Calculated properties

formula; symmetry; theory; bulk modulus [GPa]; observed
AgCrSe2; R3m; r2SCAN+rVV10; 75; bulk modulus 57.8 GPa (roughly, at room temperature, from ultrasonic speeds of sound)
CuAl2-type Ta2Ni; I4/mcm, tetragonal; DFT-r2SCAN; 232; -
HfZrSeS5; Pm, monoclinic; r2SCAN+rVV10; 42; -
Th3As4; I-43d, cubic; DFT-r2SCAN; 101; -
PdCu4; P42/m; DFT-r2SCAN; 168; -
La2NiGa10; I4/mmm, tetragonal; DFT-r2SCAN; 81; -
HgCd4S5; I-4, tetragonal; r2SCAN+rVV10; 63; -
Ba4GdCu3O9; Pm-3n, cubic; DFT-r2SCAN; 116; -
KCuNb3O9; Pnc2; r2SCAN+U; 145; -
lithium hydroxide; P4/nmm, tetragonal; r2SCAN+rVV10; 26; bulk modulus 11.4 GPa (neutron powder diffraction)
Tm5Ir19P12; P-62m, hexagonal; DFT-r2SCAN; 224; -
Sr16V12O39; P1, triclinic; r2SCAN+U; 147; -
Cd5Te4Se; P3m1, trigonal; r2SCAN+rVV10; 44; -
breyite (calcium metasilicate); P-1, triclinic; DFT-r2SCAN; 83; CaSiO3 (cubic perovskite, Pm-3m): bulk modulus 232 GPa (extrapolated to zero pressure, with K' = 4.8, multiple-anvil P-V-T)
K3TeCl; Pnma; r2SCAN+rVV10; 15; -
SrRh4Si3; P4/mmm; DFT-r2SCAN; 103; -
ZnTa2O6; Imm2; DFT-r2SCAN; 192; -
MgMnGe; P-62m; DFT-r2SCAN; 63; -
arsenic pentaselenide; Fdd2, orthorhombic; DFT-r2SCAN; 8; -
Li4Sn3O8; R-3m; DFT-r2SCAN; 94; -
Ti2CuSb3; P-4m2; DFT-r2SCAN; 101; -
Th2NiC; Cmcm, orthorhombic; DFT-r2SCAN; 111; -
Fe5Al4Si; P4/mmm, tetragonal; DFT-r2SCAN; 159; -
AcAgBi2; P4/nmm, tetragonal; r2SCAN+rVV10; 58; -
CdSnGeAsP; P1, triclinic; DFT-r2SCAN; 58; -
monoclinic double perovskite strontium cobalt tungstate; -; r2SCAN+U; 149; -
Pd3Se2; R32, rhombohedral; DFT-r2SCAN; 98; -
MnTi3V2(PO4)6; R3, rhombohedral; r2SCAN+U; 129; -
Y2IrCu; P21/m, monoclinic; DFT-r2SCAN; 90; -
SnV2O7; Pa-3, cubic; DFT-r2SCAN; 67; -
NbPt6Ga; P4/mmm, tetragonal; DFT-r2SCAN; 249; -
Ca6VO8; Fm-3m; DFT-r2SCAN; 116; -